Computed values

Compound	Symmetry	Case	Method	Remark	Calculated band gap [eV]	lab value
nickel selenide (NiSe)	R-3m, no. 166	-	HSEsol	-	0.0	-
ZrSi2-type hafnium disilicide	-	P = 8 GPa	LDA (VWN)	-	0.0	HfSi2 (Cmcm) at ambient pressure: band gap = 0 eV (metallic, no gap)
GaAl3N2P2	P3m1, no. 156	+4.5% equibiaxial strain in (0001), other strain components zero	WC	-	0.0	-
Rb2Sc2F4Br3Cl	I4mm, no. 107	-	HSE06	-	5.2	-
Cd8S6SeTe	R3m, no. 160	-	LDA	-	0.0	-
barium peroxide (BaO2)	Cmcm, no. 63	under uniaxial strain of -2.4% in the [010] direction	PBEsol	-	2.6	-
KHClI	Pm, no. 6	-	HSE06	-	5.1	-
AlBNP	Pmc2_1, no. 26	+2% equibiaxial strain in (001)	LMBJ	-	1.3	-
Zr3S2Se4	P-3m1, no. 164	+2% equibiaxial strain in (0001)	LDA	-	0.5	-
GaBAs2	R3m, no. 160	-0.5% equibiaxial strain in (10-10)	PBEsol	-	0.2	-
K2ZnSe2	Ibam, no. 72	-	HSE06	-	3.1	band gap = 3.4 eV (powder, diffuse reflectance)
calcium pyroniobate (Ca2Nb2O7)	C2/m, no. 12	-	GW (G₀W₀@HSE06)	-	6.8	Ca2Nb2O7 (phase not stated): band gap = 4.3 eV (powder)
CdNSe3	R-3, no. 148	-	HISS	-	0.0	-
Sn3Pb5O12	P1, no. 1	+0.5% equibiaxial strain in (001)	DD-r2SCANH+SOC	-	2.0	-
CaBiAsO6	P312	-	HSE06	-	3.3	-
inverse Heusler Co2NiGa	-	-	HSE06	-	0.0	-
Mg3Zr	P-6m2, no. 187	-	PBEsol	-	0.0	-
Ag4AuSn	C2, no. 5	under uniaxial strain of -2.4% in the [001] direction	r²SCAN	-	0.0	-
RbMoTeO6	P312, no. 149	uniaxially strained by +1% along [0001], zero transverse strain	PBEsol+DMFT	-	0.0	-
MgZn4Se3Te2	R3m, no. 160	-1% equibiaxial strain in (0001)	PBEsol	-	0.5	-
HfZr2Co3Zn3In3	Imm2, no. 44	+1% equibiaxial strain in (001)	HSE06	doubtful: the gap is so narrow that the bands may be crossed or inverted	0.1	-
As2SO6	C2/c, no. 15	-	HSE06	-	5.2	-
Sr2TeCl2	P-3m1	-	HSE06+D3(BJ)	-	3.8	-
Nb3W2Mo	Amm2, no. 38	-	HSE06	-	0.0	-